Simulation summary

Fe3C (P6322), -1.5% biaxial strain in the (0001) plane / DFT (PBEsol) / strain energy per atom 4.851 meV per atom / average in-plane normal stress (+ tensile, − compressive) -5.587 GPa
Zn2SnCdTe4 (I-4, #82), -0.75% biaxial strain in the (001) plane / DFT (PBEsol) / strain energy per atom 0.469 meV per atom / average in-plane normal stress (+ tensile, − compressive) -0.249 GPa
Zn3Be3Se4Te2 (P3m1, #156) / PET-OMAD-S (machine-learned potential) / single-crystal elastic constant C44 29.00 GPa / Poisson's ratio (Voigt–Reuss–Hill average) 0.282 / longitudinal wave velocity of the polycrystalline aggregate 4.503 km/s / polycrystalline transverse sound velocity 2.483 km/s / Debye temperature derived from elastic moduli 296.6 K
FeTi2Si2 (P4/mbm) / PET-OMat-S (machine-learned potential) / G_VRH 88.27 GPa / VRH-averaged elastic modulus E 221.5 GPa / single-crystal elastic constant C11 230.7 GPa / single-crystal elastic constant C12 91.35 GPa / single-crystal elastic constant C13 127.0 GPa / single-crystal elastic constant C33 201.3 GPa
Pt3V (Pm-3m, #221), at 6 GPa / r2SCAN meta-GGA / average volume per atom 14.6 Å³ per atom [expt.: Pt3V (Pm-3m) at ambient pressure: volume 14.59 Å³/atom (diffraction)]
Cd4Cu2La3 (C2/m, #12) / r2SCAN meta-GGA / E_form -0.28 eV atom⁻¹
ZnMgSi (P63/mmc, #194) / DFT (PBEsol) / E_form -0.01 eV atom⁻¹
Cu2Ni5Mn (I4/mmm, #139), at 8 GPa / r2SCAN meta-GGA / calculated electronic band gap 0.00 eV
CuUAs2 (P4/nmm, #129), +1% biaxial strain in the (001) plane / DFT (PBEsol) / net spin moment 0.52 μB per atom [expt.: unstrained CuUAs2 (P4/nmm): saturation moment per atom 0.3175 μB (single crystal, magnetisation)]
AgLi2InF6 (R3), on the lattice of NaLi2InF6 / HSE06 hybrid DFT / calculated electronic band gap 4.02 eV
CdInCsCl6 (P312, #149) / DD-PBE0 / calculated Eg^dir 6.789 eV
RhMn3Ag2 (Amm2) / r²SCAN+rVV10 (remark: not the ground state) / density of states within about 0.2 eV of the Fermi energy 0.519 states/eV per atom / spin polarisation in the vicinity of the Fermi level -27.10 % / largest atomic spin magnetic moment 4.187 μ_B
ScHOSe (P21/m) / r2SCAN meta-GGA / polycrystalline transverse sound velocity 2.853 km/s / Debye temperature derived from elastic moduli 390.8 K
δ-SnAu, -1.5% uniaxial strain along [0001] / DFT (PBEsol) / density of states within about 0.2 eV of the Fermi energy 0.326 states/eV per atom / average vF 11.55 10⁵ m/s / applied uniaxial stress (σ > 0 for tension) -2.330 GPa
BiIn4 (P-3m1, #164), +1.2% shear strain between [0001] and [11-20] / DFT (PBEsol) / density of states within about 0.2 eV of the Fermi energy 0.421 states/eV per atom / strain energy per atom 0.162 meV per atom / stress in shear 0.152 GPa
VAlCl4I2 (C2/m, #12) / r²SCAN+rVV10 (remark: doubtful) / electron effective mass m* 4.65 m0
CoPdB2 (Pmc21) / HSE06 hybrid DFT (remark: doubtful: it includes the strain energy of another functional's geometry) / E_form 0.03 eV atom⁻¹
AuPdSn4 (I-4m2) / WC (remark: doubtful: it includes the strain energy of another functional's geometry) / E_form -0.15 eV atom⁻¹
LaAu7O12 (Im-3), on the lattice of LaCu7O12 / HSE06 hybrid DFT / calculated electronic band gap 0.00 eV
Ga2SiGeO6 (P31m), at 12 GPa / r2SCAN meta-GGA / calculated Eg^dir 4.589 eV
ordered Si0.5Ge0.25Sn0.25 (Pmm2, #25) / GFN1-xTB (tight binding) (remark: without LO-TO splitting) / ω_max(Γ) 458 cm^-1
CaCuZn2Se4 (I-42m) / PET-OMat-S (machine-learned potential) / lowest zone-center optical phonon frequency (negative if imaginary) 45.64 cm^-1
Zn6InO8 (Fm-3m) / MACE-MPA-0 (machine-learned potential) / longitudinal wave velocity of the polycrystalline aggregate 5.173 km/s / polycrystalline transverse sound velocity 2.128 km/s / Debye temperature derived from elastic moduli 294.2 K
RuCaC (P4/nmm, #129) / DFT-LDA (remark: doubtful: it includes the strain energy of another functional's geometry) / E_form 0.07 eV atom⁻¹
In2YKCl6 (R3, #146), R3 order with 70% unlike pairs / PET-MAD-S 1.6 (machine-learned potential) (remark: doubtful: it relaxed to a cell whose proportions differ from the given one's by over 8%) / E_form -1.91 eV atom⁻¹
BaAg2SiSe2Te2 (Fmm2) / PBEsol+D3 / calculated electronic band gap 0.16 eV
W2Pt4Ni3 (C2/m), +2.4% uniaxial strain along [100] / DFT (PBEsol) / average volume per atom 13.6 Å³ per atom
Hf3ZrSe8 (R-3m) / HSE06+D3(BJ) / calculated Eg^dir 0.988 eV / median photon energy of the optical transitions 4.295 eV
NpAsTe (P4/nmm, #129), +2% uniaxial strain along [001] / r2SCAN meta-GGA / average volume per atom 25.9 Å³ per atom
AlIr2Mn2Ti2Ge (P-4m2, #115) / PET-OMat-S (machine-learned potential) / average volume per atom 13.6 Å³ per atom
Bi2Sc2Rb2Se (I4/mmm, #139) / r2SCAN meta-GGA / average volume per atom 35.1 Å³ per atom
Ba3As2Sb (P-62m, #189) / GW (G0W0@r²SCAN) / calculated electronic band gap 1.09 eV